Computed values

the Si adatom on Si-terminated fluorite NiSi2(311) (ideal cut, lowest-energy termination) was studied in PBEsol + transition-state theory with r2SCAN vibrations (remark: the same calculation in r2SCAN missed its lab check on pure metals' adatoms; a lower path may exist; this ideal face wouldn't be stable in equilibrium), where its log10 of the defect diffusion coefficient in cm²/s at 300 °C perpendicular to [0-11] equals -11.9.
Hf–O bond cleavage in Hf(OH)3-OHf(OH)3 (a cluster model of HfO2) by HF together with H3O⁺ in aqueous solution (3 further explicit waters, etchant at 1 mol/L, its parts already together, a path on which the metal first binds the new group) was studied in B3LYP-D4/C-PCM (remark: this method missed its lab check; the metal has fewer neighbors than in many solids, so may react far more easily than its film; the metal may hold too few waters; ωB97M-V's barriers on metals are below measured ones; forms with a further bridge, which can be much lower, were left out), where its free energy rise between the two structures that determine the ωB97M-V barrier (25 °C) equals 58.5 kJ mol⁻¹.
Within r2SCAN, an O atom (bonded to 3 In; 2.80 Å from the defect) at an O vacancy holding two H (charge 0; as two H on metals; the missing O was bonded to 2 In and 1 Ga; nearest metals Ga at 1.9 Å, In at 2.0 Å, In at 2.5 Å, Zn at 3.1 Å and Ga at 3.4 Å) in amorphous phase of InGaZnO4 (3 K/ps quench) (remark: such values missed their lab check; a learned potential made the glass) is found to have a ¹⁷O quadrupole coupling C_Q (eQV_zz/h) of 3.65 MHz and an electric field gradient asymmetry parameter of 0.49.
Mo_B in h-BN (P63/mmc) was studied in r2SCAN+rVV10, where its nearest-neighbour distance d_NN of Mo (neighbour: N), charge -2 equals 2.03 angstrom and its Mo dopant offset from the lattice site at q = -2 equals 1.49 angstrom.
Within HSE06 on r2SCAN geometries, an O atom (bonded to 3 In; 2.68 Å from the defect) at an O vacancy holding two H (charge 0; as two H on metals; the missing O was bonded to 4 In; nearest metals In at 2.1 Å, In at 2.2 Å, In at 2.3 Å, In at 2.3 Å and In at 3.4 Å) in amorphous In-Ga-Zn oxide (In:Ga:Zn = 10:1:1) (remark: such values missed their lab check; a learned potential made the glass; the sign means little, as η is near 1) is found to have a ¹⁷O quadrupole coupling C_Q (eQV_zz/h) of -4.75 MHz.
the gas-phase reaction CoCp(vtms)(CO) → CoCp(vtms) + CO (vtms: vinyltrimethylsilane) was studied in a collision-limit estimate on ωB97M-V//PBE0-D3(BJ) (remark: not checked against measurements; the functionals disagree widely), where its log10 of the upper limit to the high-pressure-limit rate constant (s⁻¹) at 200 °C equals 11.0 and its log10 of the upper limit to the high-pressure-limit rate constant (s⁻¹) at 300 °C equals 12.5.
Within RPBE//rev-vdW-DF2, an adlayer of atomic N on Al-terminated γ-TiAl(110) (1.37 nm² cell) (remark: not checked against measurements) is found to have an average formation energy per adsorbate at a coverage of 0.7 nm⁻², relative to gas-phase N2 of -1.52 eV and an average formation energy per adsorbate at a coverage of 2.2 nm⁻², relative to gas-phase N2 of -1.53 eV.
Within r2SCAN + spin-orbit coupling, cubic In2PdLi (Fm-3m) (remark: not checked against measurements) is found to have a λ_e-ph of 0.399, a transport lambda from the Eliashberg transport spectral function, 2∫α²_trF(ω)/ω dω of 0.421 and an ω_log of 9.49 meV.
a pair of neutral C and Cs atoms in vacuum (lowest electronic state found, head-on collision, by centre-of-mass energy) was studied in scalar-relativistic LDA (remark: not checked against measurements), where its distance of closest approach at 1000 eV equals 0.4392 angstrom and its distance of closest approach at 3000 eV equals 0.2781 angstrom.
The reaction HfCp(NMe2)3 → C11H22HfN3* + H* (by C-H scission; HfCp(NMe2)3 = (cyclopentadienyl)tris(dimethylamido)hafnium) at a full inhibitor layer of hexanethiol (bound by HexSH → C6H13S* + ½ H2; 6.1 per nm²), less one molecule per cell, on clean (111) facet of Cu (1.48 nm² cell, gas at 10 Pa) was studied in transition-state theory on rev-vdW-DF2//r2SCAN+rVV10 (remark: not checked against measurements; a lower path may exist; a surface atom is drawn up, over an unknown barrier; from a constrained structure, not a true saddle; with estimated vibrations), where its Arrhenius E_a of the reaction from the adsorbed state at 250 °C equals 3.75 eV, its log10 of the rate constant from the adsorbed state in s⁻¹ at 250 °C equals -23.4 and its base-10 logarithm of the reactive sticking coefficient, 250 °C equals -38.5.
CH2CHCCH2* dissociation to CH2CCHCH* + H* at the (111) surface of rhodium was studied in RPBE//rev-vdW-DF2, where its activation barrier relative to the adsorbed reactant equals 0.59 eV.
The H_i-Sn_Si associate in α-quartz SiO2 (charge +1, C1 symmetry, atom: the defect's H, with 1 O as neighbours) was studied in r2SCAN, where its maximum eigenvalue of the atom's 3×3 on-site Hessian block (all other atoms frozen) equals 38.3 eV/Å², its on-site force constant along the intermediate principal axis (all other atoms fixed) equals 5.23 eV/Å², its on-site force constant along the softest direction (all other atoms fixed) equals 1.43 eV/Å² and its E_ZP(H) − E_ZP(D) in the harmonic approximation equals 88 meV.
A Zn atom (bonded to 4 O; 3.93 Å from the defect) at an O vacancy (charge 0; the missing O was bonded to 1 Ga and 2 Zn; nearest metals Ga at 1.5 Å, Zn at 1.7 Å, Zn at 1.7 Å, Zn at 3.4 Å and Zn at 3.4 Å) in amorphous 1:1:4 indium-gallium-zinc oxide was studied in HSE06 on r2SCAN geometries (remark: such values missed their lab check; a learned potential made the glass), where its C_Q(⁶⁷Zn) equals -20.1 MHz.
Within LDA, CaTiO3 (perovskite, 8 f.u. cell, 2 La in place of Ca, 2 Al in place of Ti) (one quasi-random cell, stress-free, space group P1, pseudocubic axes a ≤ b ≤ c) (remark: not checked against measurements; the perovskite cell's tilts and polarity may come from its cation order) is found to have a mean interoctahedral B–X–B bond angle of 157.2 degrees and a maximum deviation of the cell angles from 90° of 0.3 degrees.
SiH2CH2CHCH2* → SiHCH2CHCH2* + H* on Co/Si-terminated CoSi2(110) was studied in harmonic transition-state theory on rev-vdW-DF2 (remark: this method missed its lab check on barriers; the surface itself rearranges), where its log10(k_rev/s⁻¹) at 300 °C, per site at unit coverages equals 10.9.
Within r2SCAN, an In atom (with a share of the trapped electrons; neighbours O at 2.17, 2.21, 2.23 and 2.29 Å; nearest metal In at 2.87 Å; 1.83 Å from the defect) at an O vacancy (charge 0; the missing O was bonded to 2 In and 1 Ga; nearest metals In at 1.6 Å, In at 1.8 Å, Ga at 2.2 Å, Ga at 3.6 Å and Ga at 3.7 Å) in amorphous In-Ga-O with In:Ga = 1:1 (remark: not checked against measurements; a learned potential made the glass; with the core hole its sign may differ) is found to have an initial-state indium 1s core-electron binding energy minus its mean value in the film without defects of 0.21 eV and an initial-state indium 1s core-electron binding energy minus that of the same atom without the defect of 0.42 eV.
the reaction chain-C6* → 2 CCC* on Al/Ir-terminated IrAl(110) (chain-C6: a chain of bare carbon atoms) was studied in optB88-vdW//rev-vdW-DF2 (remark: not checked against measurements), where its energy change of the surface reaction, each species adsorbed on its own equals 0.85 eV.
Within CCSD(T)//ωB97X-D3(BJ), the gas-phase oxidative addition Ru(CO)4 + HI → RuHI(CO)4 (remark: the same calculation in ωB97M-V missed its lab check on transition metals' reaction enthalpies) is found to have an enthalpy change of the reaction at 298 K of -184.2 kJ mol⁻¹.
Within HSE06 ΔSCF on r2SCAN+rVV10 geometries, a Zr atom (bonded to 4 F, and to 3 O of the surface) of intact adsorbed ZrF4 on hydroxylated α-Al2O3(0001), with 15.3 bridging OH per nm² (coverage 0.73 per nm²) (remark: not checked against measurements; less sure for a transition metal in a compound) is found to have a Zr 3d5/2 BE shift from Zr with 4 bonded F neighbors in ZrF4 vapor of -4.22 eV.
The reaction N-H* + HfCp(NMe2)3 → N-Hf(C5H5)(NMe2)2* + HNMe2 (HfCp(NMe2)3 = (cyclopentadienyl)tris(dimethylamido)hafnium) at a full inhibitor layer of 1,2,4-triazole (bound by triazole + NH2* → C2H2N3* + NH3; 3.4 per nm²) on a-Si3N4 with an areal density of 4.3 per nm² for NH2 and 4.3 per nm² for NH (1.16 nm² cell) was studied in HSE06-D3(BJ)//r2SCAN+rVV10 (remark: not checked against measurements; an unconfirmed saddle; its edge-sharing tetrahedra may be unusually reactive; one patch of a glass that a learned potential made; the slab has a lower form), where its transition-state energy relative to the separated reactants equals -0.16 eV, its activation barrier from the adsorbed state equals 0.65 eV and its E_TS(inhibited) − E_TS(uninhibited), each at its best site equals 0.43 eV.
Within RPBE on rescaled r2SCAN geometries, the V_Ti–H complex in orthorhombic TiSi2 (Fddd) (H next to 2 Si and 1 Ti) (remark: not checked against measurements) is found to have an E_b of interstitial H to the vacancy (no ZPE, E_b > 0 for attraction) of 0.25 eV and an E_b(H–vacancy) for interstitial H (positive = bound, incl. r²SCAN ZPE) of 0.28 eV.
A C atom (bonded to H and 2 C, and to Co of the surface; C-C 1.43 to 1.44 Å, C-surface Co 2.39 Å) of intact adsorbed aniline on bare Co(0001) (coverage 1.19 per nm²) was studied in r2SCAN ΔSCF on r2SCAN+rVV10 geometries (remark: its lab check passed, but had no case like this), where its C 1s binding energy (referenced to the Fermi level, calibrated to one measured line) equals 284.76 eV.
Experimentally, Pd3Ti (Pm-3m) has a = 3.82 Å (diffraction). Within r2SCAN, L12 Pd3Ti is found to have an a of 3.893 angstrom.
Within PBEsol (partly with r2SCAN force constants) + T-matrix and Boltzmann transport, Au_Sn in cassiterite (SnO2) (charge +1, no free-carrier scattering, 1e20 defects/cm³) (remark: the same calculation in r2SCAN missed its lab check on dopants that give free carriers; the defect's scattering is probably a little low) is found to have an average rate of phonon scattering by defects at 1.5 THz of 1.1 ns⁻¹, an average rate of phonon scattering by defects at 2 THz of 3.7 ns⁻¹, an average rate of phonon scattering by defects at 3 THz of 28 ns⁻¹, an average rate of phonon scattering by defects at 4 THz of 60 ns⁻¹, an average rate of phonon scattering by defects at 6 THz of 66 ns⁻¹ and an average rate of phonon scattering by defects at 8 THz of 52 ns⁻¹.
Within r2SCAN+rVV10, the reaction PH3(g) → PH2* + H* (dissociative adsorption; PH2 goes to the Ga atom and H to the P atom) at two bonded surface atoms (bare Ga and bare P) on bare (110) face of GaP (1.25 nm² cell) is found to have a change in the slab's outward dipole per supercell on going from the initial surface to the saddle point of 0.20 e Å and a change in the cell's outward dipole (with the products adsorbed, from the surface before the step) of -0.08 e Å.
Tetrakis(dimethylamido)hafnium adsorbed on a full inhibitor layer of aniline (bound by aniline → C6H6N* + ½ H2; 4.5 per nm²) on clean (100) surface of TiN (1.78 nm² cell, gas at 10 Pa) was studied in transition-state theory on r2SCAN+rVV10 (remark: not checked against measurements; its electronic state is in doubt; with estimated vibrations), where its log10 of the fractional coverage of physisorbed or chemisorbed intact molecules in equilibrium with the gas at 250 °C, not counting reactions equals -9.5.
Within HSE06, skutterudite NiSb3 (r2SCAN structure) is found to have a product of bulk resistivity and electron mean free path, ρ₀λ, for constant mean free path of 17.3 ×10⁻¹⁶ Ω m².
a shorted capacitor of polar (Pca21) Hf0.5Zr0.5O2 (111) between Pt(111) electrodes (4 cation planes thick, ordered alloy, fcc Pt strained to fit the film, abrupt single-domain model, polarization counted from cubic fluorite) was studied in r2SCAN+rVV10 (remark: not checked against measurements), where its lower principal misfit strain in the electrode fitted to the film (+ tensile, − compressive) equals -3.1 % and its highest eigenvalue of the in-plane strain tensor of the electrode matched to the film (tension positive) equals -0.5 %.
Within RPBE//rev-vdW-DF2, a tetragonal Al3V(211) slab (I4/mmm) (outer planes as cut: Al/Al/Al/V at depths of 0.0/0.4/0.8/1.2 Å, axes: 3.8 × 3.8 × 8.3 Å) (remark: not checked against measurements) is found to have a work function of 4.1 eV.
amorphous indium zinc oxide (In:Zn = 1:2 in atomic ratio) with interstitial fluorine (at a site where it rests at charge -1 as a fluoride ion, with F bonded to Zn at 1.97 Å, Zn at 2.05 Å, Zn at 2.40 Å, Fermi level at the conduction band minimum, against ½F2) was studied in HSE06 (remark: a learned potential made the glass; not checked against measurements; one site in one model), where its E_form, charge state -1 equals -2.83 eV.
Within r2SCAN on r2SCAN+rVV10 geometries, the (21-30) 180° domain wall in wurtzite Al0.917B0.083N (an IDB* with a kink every 2½ cells, whose step moves those kinks, one random arrangement of 216 sites) (remark: not checked against measurements) is found to have a domain wall energy density of 252 mJ/m².
H_i in w-AlN (charge -1, no free-carrier scattering, 1e20 defects/cm³) was studied in HSE06 (partly with r2SCAN force constants) + T-matrix and Boltzmann transport (remark: the same calculation in r2SCAN missed its lab check on dopants that give free carriers; the defect's scattering is probably a little low), where its average phonon-defect relaxation rate 1/τ at 2 THz, force-constant change only equals 0.17 ns⁻¹, its average phonon-defect relaxation rate 1/τ at 3 THz, force-constant change only equals 0.78 ns⁻¹, its average phonon-defect relaxation rate 1/τ at 4 THz, force-constant change only equals 2.2 ns⁻¹, its average phonon-defect relaxation rate 1/τ at 6 THz, force-constant change only equals 9.6 ns⁻¹, its average phonon-defect relaxation rate 1/τ at 8 THz, force-constant change only equals 45 ns⁻¹ and its average phonon-defect relaxation rate 1/τ at 12 THz, force-constant change only equals 36 ns⁻¹.